Simulation summary

| Compound | Symmetry | Case | Functional | Remark | Result | measured |
|---|---|---|---|---|---|---|
| SnVS4 | No. 156 | biaxially strained by -0.75% in the (0001) plane | HSE06 | - | calculated bandgap energy 0.37 eV | - |
| NiPt2Fe2 | No. 107 | - | PBEsol | - | spin polarization near E_F -32.93 %; maximum local spin moment 2.764 μ_B | - |
| PtSb2 (platinum diantimonide) | No. 164 | - | PBEsol | - | calculated bandgap energy 0.00 eV | PtSb2 (pyrite, Pa-3): band gap = 0.1 eV (indirect, optical absorption) |
| KCNSe | No. 57 | - | LAK | - | enthalpy of formation -0.49 eV per atom | - |
| In5P3As2 | No. 160 | - | PET-MAD-S 1.6 (machine-learned potential) | - | V/N 26.8 Å3/atom | - |
| CuCdPdSr | No. 216 | - | PBEsol | - | electronic DOS in a window of about ±0.2 eV centered on the Fermi energy 0.381 states/eV per atom; mean Fermi speed 8.494 10⁵ m/s | - |
| SnSi3O8 | No. 143 | biaxially strained by +3% in the (0001) plane | rigid-ion Morse (force field) | - | strain energy E_s 13.05 meV atom⁻¹; mean in-plane stress σ_∥ (positive = tensile) 3.594 GPa | - |
| Ni4LaCsAs4 | No. 12 | - | PBEsol | - | V/N 18.9 Å3/atom | - |
| MnLaSi2 | No. 63 | -3% (100) biaxial strain, out-of-plane dimension fixed | SCAN | - | electronic DOS in a window of about ±0.2 eV centered on the Fermi energy 0.266 states/eV per atom; spin polarization near E_F -16.72 %; maximum local spin moment 2.126 μ_B | unstrained MnLaSi2 (Cmcm): ordered moment = 2.07 μB (for Mn, 2 K, neutron powder diffraction) |
| ZnCd2Te3 | No. 156 | biaxially strained by -2.4% in the (0001) plane | HSE06@PBE | - | calculated minimum direct band gap 1.269 eV | - |
| LiGaO2 (lithium gallate) | No. 156 | - | PBE | - | V/N 11.2 Å3/atom | LiGaO2 (Pna21): volume = 10.75 Å³/atom (diffraction) |
| GeZrO4 | No. 115 | - | MACE-MPA-0 (machine-learned potential) | without LO-TO splitting | top zone-centre optical mode 670 cm-1 | GeZrO4 (I41/a): highest zone-centre phonon = 802 cm⁻¹ (powder, Raman spectroscopy) |
| PtHfSe4 | No. 12 | - | r²SCAN+rVV10 | - | V/N 23.9 Å3/atom | - |
| AlCoMnSi | No. 216 | +1.5% strain along [111], no Poisson relaxation | PBE | doubtful | electronic DOS in a window of about ±0.2 eV centered on the Fermi energy 0.751 states/eV per atom | - |
| Li2NaSb | No. 225 | - | PBE+D4 | - | enthalpy of formation -0.55 eV per atom | - |
| NbCuLi2O4 | No. 187 | - | MACE-MPA-0 (machine-learned potential) | - | V/N 11.8 Å3/atom | - |